DFT results

Q: What does MACE-MPA-0 (machine-learned potential) give for Mg1 N4 Si1 Y2 (space group I-42m)?
A: The ΔEf is -1.20 eV/atom.

Q: What does PBEsol give for Ga2 N3 Sc1 (space group Imm2)?
A: The ΔEf is -0.93 eV/atom.

Task: estimate the mBEEF result for As1 Ga3 N2 (space group P3m1) (-1% biaxial strain in the (10-10) plane).
Answer: density of states within about 0.4 eV of the Fermi energy 0.074 states/eV per atom

Task: estimate the LDA result for Li1 O2 Ta1 (space group P6_3/mmc).
Answer: Debye temperature (elastic) 551.3 K

Q: What does M06-HF give for Cd6 S5 Se1 (space group C222)?
A: The calculated minimum direct band gap is 6.567 eV.

Q: What does PBEsol give for RuNiAl2 (space group Fm-3m)?
A: The ΔEf is -0.68 eV/atom.

Task: estimate the HSE06 result for AlB2N3 (space group I-4m2) (+0.5% biaxial strain in the (001) plane).
Answer: calculated minimum direct band gap 4.967 eV

Task: estimate the LDA result for Ge2 Mo3 Si1 Ti3 (space group P-62m).
Answer: density of states within about 0.4 eV of the Fermi energy 0.777 states/eV per atom

Task: estimate the HSE06 result for Lu2 Mg1 O6 Si1 (space group R-3).
Answer: me* 0.40 m₀

Task: estimate the r²SCAN+D3(BJ)-ATM result for CuGaSTe (space group I212121).
Answer: ΔEf -0.48 eV/atom

Task: estimate the rVV10 result for Ga1 Lu1 Te3 (space group Cmc2_1).
Answer: lowest q = 0 optical phonon frequency ν_opt (minus sign if imaginary) 25.67 cm⁻¹

Task: estimate the LDA result for In1 Li2 Mg1 (space group Fm-3m).
Answer: calculated electronic band gap 0.00 eV

Task: estimate the RPA@r²SCAN result for Hf1 O6 Pt2 (space group P-31m).
Answer: ΔEf -1.55 eV/atom

Task: estimate the r²SCAN0 result for Hg6 Se1 Te5 (space group P3m1) (on the lattice of Cd6SeTe5).
Answer: calculated electronic band gap 0.57 eV

Task: estimate the PET-OMat-S (machine-learned potential) result for As1 Cd2 P2 Sb1 Sn2 (space group C2).
Answer: ΔEf -0.07 eV/atom

Task: estimate the MACE-MPA-0 (machine-learned potential) result for Au1 In1 Li1 Y1 (space group F-43m).
Answer: ΔEf -0.63 eV/atom

Task: estimate the PBEsol result for CaZrCu2 (space group P4/mmm) (remark: doubtful).
Answer: mean carrier speed at the Fermi energy 2.903 10⁵ m/s and intraband plasma energy for polarisation parallel to the c axis 2.302 eV

Q: What does r2SCAN give for Hf1 Mg2 Y3 (space group P4/mmm)?
A: The density of states within about 0.2 eV of the Fermi energy is 0.801 states/eV per atom.

Task: estimate the HSE06 result for CuAu-ordered CuInSe2 (+3% biaxial strain in the (001) plane).
Answer: calculated electronic band gap 0.47 eV
In the lab, unstrained CuInSe2 (chalcopyrite, I-42d) shows a band gap of 1.04 eV (single crystal, 300 K, spectroscopic ellipsometry).

Q: What does HSE06 give for Ba1 Mn1 P2 Rh1 (space group I-4m2)?
A: The atomic volume is 18.8 Å³/atom.

Task: estimate the PBEsol result for Ca1 H6 Pd1 (space group R-3m).
Answer: lowest q = 0 optical phonon frequency ν_opt (minus sign if imaginary) 108.7 cm⁻¹, relative permittivity εr (electronic contribution, averaged over directions) 7.077, direction-averaged n(0) 2.660 and ne − no 0.126

Task: estimate the r2SCAN result for La1 P1 Pd5 (space group P4/mmm).
Answer: ΔEf -0.69 eV/atom

Q: What does HSE06 give for Cr1 Ta4 (space group R-3m) (remark: without LO-TO splitting)?
A: The top zone-centre optical mode is 258 cm⁻¹.

Q: What does HSE06 give for Ta2 Zr1 (space group C2/m)?
A: The density of states within about 0.4 eV of the Fermi energy is 0.984 states/eV per atom.